First-principles data

HSE06+D3 run on trigonal CuLiNaRbTe2 [P3m1] finished: net moment = 0.00 μB/atom
r2SCAN+U run on monoclinic Co8O32S7Te [Pm] finished: largest atomic moment = 2.63 μB, magnetisation = 0.00 T, lead of parallel spins over the best other order = -6 meV per magnetic atom
DFT (r2SCAN) run on CsCu6O8 [C2/m] (remark: the magnetic order is undecided) finished: largest atomic moment = 0.52 μB, magnetisation = 0.04 T
a learned potential, harmonic, on a structure that the potential relaxed and DFT didn't run on monoclinic Cl8GdH32N16NaZn2 [P2/m] finished: lowest optical phonon at Γ (negative if imaginary) by a learned potential = -55 cm⁻¹, highest phonon at Γ without the LO shift by a learned potential = 3558 cm⁻¹, lowest phonon among the waves that double the cell (negative if imaginary) by a learned potential = -60 cm⁻¹, most imaginary phonon (negative, or 0 if there is none) by a learned potential = -60 cm⁻¹, top of the phonon spectrum by a learned potential = 3558 cm⁻¹
DFT (r2SCAN) run on PdIn16Ge7S32 [C2/m], (111) surface (remark: perhaps lowered by a distortion) finished: surface energy = 0.25 J/m2
DFT (r2SCAN) run on orthorhombic Sm2Te3 [Pnma] finished: energy of formation = -1.71 eV/atom
DFT (r2SCAN) run on rhombohedral HfSe6Y2Yb [R3] finished: net moment = 0.00 μB/atom
DFT (r2SCAN) run on KWO3 [Pm-3m] finished: shear modulus = 137 GPa, Young's modulus = 343 GPa
DFT (r2SCAN) run on Ti3PtCuAl10 [P4/mmm] finished: density = 4.77 g/cm³, energy above competing phases = 50 meV/atom, cohesive energy = 4.47 eV/atom, states at Fermi level = 0.45 per eV per atom
DFT (r2SCAN) run on tetragonal AgBeNaS4Si [I-4] finished: energy above competing phases = 38 meV/atom, cohesive energy = 3.93 eV/atom
r2SCAN+rVV10 run on cubic As2Ga3LiTe2 [F-43m] finished: net moment = 0.00 μB/atom
DFT (r2SCAN) run on tetragonal CdFePt4 [P4/mmm] finished: volume = 15.4 Å³/atom
r2SCAN+rVV10 run on tetragonal InNb [P4/nmm] finished: density = 8.63 g/cm³, energy above competing phases = 107 meV/atom, cohesive energy = 4.73 eV/atom, states at Fermi level = 0.49 per eV per atom
hybrid DFT (HSE06) run on beta-Ag3O4V finished: calculated band gap = 2.02 eV
DFT (PBEsol) run on monoclinic CuN2Se2Zr2 [P2/m] finished: net moment = 0.00 μB/atom
r2SCAN+U run on Rb2CrO4 [Pnma] finished: bulk modulus = 28 GPa
hybrid DFT (HSE06) run on monoclinic K2O4Ti [C2/c] finished: calculated least direct gap = 5.00 eV, density = 3.01 g/cm³, energy above competing phases = 29 meV/atom
r2SCAN+rVV10 run on tetragonal AlIn3Se4 [I-42m] finished: volume = 26.5 Å³/atom
DFT (r2SCAN) run on rhombohedral Al2Sc2Si3 [R-3m] finished: calculated band gap = 0.00 eV
r2SCAN+U+rVV10 run on orthorhombic CsMoO7Tc [Pma2], (010) surface plane finished: ionization energy = 7.63 eV
r2SCAN+D4 run on AcC9 [P-3m1], (0001) surface finished: surface energy = 0.22 J/m2
hybrid DFT (HSE06) run on NaMn6Ti8O24 [Pmmm] finished: density = 4.57 g/cm³, energy above competing phases = 58 meV/atom
DFT (r2SCAN) run on monoclinic C3Hf4Pb2 [C2/m], spin-unpolarized finished: energy of formation = -0.78 eV/atom
DFT (r2SCAN) run on tetragonal Ge2Mo3Si4 [P4/nmm] finished: volume = 14.8 Å³/atom
Slack's formula on r2SCAN+rVV10's elastic constants run on orthorhombic antiperovskite Ba3OSi finished: lattice thermal conductivity at 300 K by Slack's formula = 1.9 W/(m K); vs measured: thermal conductivity = 1 W/(m K) (polycrystal, 87% dense, 300 K, less the electrons' part, laser flash)
DFT (r2SCAN) run on monoclinic Al3C3Hf2V4 [C2/c] finished: net moment = 0.00 μB/atom
DFT (r2SCAN) run on hexagonal GeMnZr [P-62m] finished: mean energy of a set of vacancies = 2.21 eV
DFT (r2SCAN) run on L11 CoPt [R-3m] finished: density = 15.75 g/cm³, cohesive energy = 5.25 eV/atom, states at Fermi level = 0.872 per eV per atom; vs measured: CoPt (phase not stated): density = 15.74 g/cm³ (annealed, partially ordered)
DFT (r2SCAN) run on rhombohedral InN5Ti4 [R-3m], neutral vacancy on the In sublattice finished: change of the net moment by a vacancy = 0.00 μB
DFT (r2SCAN) run on tetragonal AlZn2 [I4/mmm] finished: volume = 14.9 Å³/atom
DFT (r2SCAN) run on rhombohedral Hf2N10Zr7 [R-3m] finished: volume = 12.1 Å³/atom
r2SCAN+rVV10 run on hexagonal Si2W finished: bulk modulus = 241 GPa; vs measured: Si2W (I4/mmm): bulk modulus = 222 GPa